Calculated properties

ordered PbZr0.5Ti0.5O3 in P4mm, ε = -3% along [001], all other strain components zero; PBE (remark: without LO-TO splitting); highest phonon wavenumber at q = 0 (without LO–TO splitting) 752 cm-1
quadruple perovskite calcium copper titanium oxide, +1.5% biaxial strain parallel to (001); PBE; atomic volume 10.6 Å^3/atom; vs measured: unstrained CaCu3Ti4O12 (Im-3): volume = 10.15 Å³/atom (diffraction)
Al2LuO6Sc in Fm-3m; r²SCAN; calculated min. direct gap 2.131 eV
Co2NiRuSi8 in Pmm2; PBEsol (remark: doubtful: it includes the strain energy of another functional's geometry); ΔEf -0.47 eV atom⁻¹
As4I3P3, 2D sheet, under an in-plane biaxial strain of +4%; PBE; mean distance to the closest neighbouring atom 2.549 angstrom; height difference Δz between the highest and lowest atoms 5.926 angstrom; shortest center-to-vertex distance in the P coordination polyhedron 2.290 angstrom; longest center-to-vertex distance in the P coordination polyhedron 2.663 angstrom
AsCuTe2 in R-3m; SevenNet-0 (machine-learned potential); bulk modulus B0 66 GPa
Mn2Nd3Sn7 in Cmmm; PBE; unit-cell parameter a 4.734 angstrom; unit cell dimension b 27.71 angstrom; c 4.672 angstrom
WMo3S8 in Pmm2, +1.8% shear strain between [100] and [010]; PBE+D3(BJ); mean distance to the closest neighbouring atom 2.400 angstrom; shortest center-to-vertex distance in the W coordination polyhedron 2.399 angstrom; longest center-to-vertex distance in the W coordination polyhedron 2.406 angstrom
ilmenite-type magnesium metagermanate in R-3; PBE; calculated min. direct gap 3.810 eV; vs measured: MgGeO3 (Pbca): optical gap = 5.68 eV (polycrystal, 295 K, diffuse reflectance)
cobalt monoboride in Pnma; PBE (remark: doubtful); density of electronic states g(E) within roughly 0.2 eV on either side of the Fermi level 0.165 states/eV per atom
Bi4O3Se3 in C2; PBE+D3(BJ); volumetric mass density 8.210 g/cm³; mean distance to the closest neighbouring atom 2.392 angstrom; unit-cell parameter a 12.13 angstrom; unit cell dimension b 3.887 angstrom; c 11.31 angstrom; conventional unit cell angle β 121.8 deg
ReSiTa in Ima2, +1% biaxial strain parallel to (100); r²SCAN; relative change in the (100) interplanar spacing -1.241 %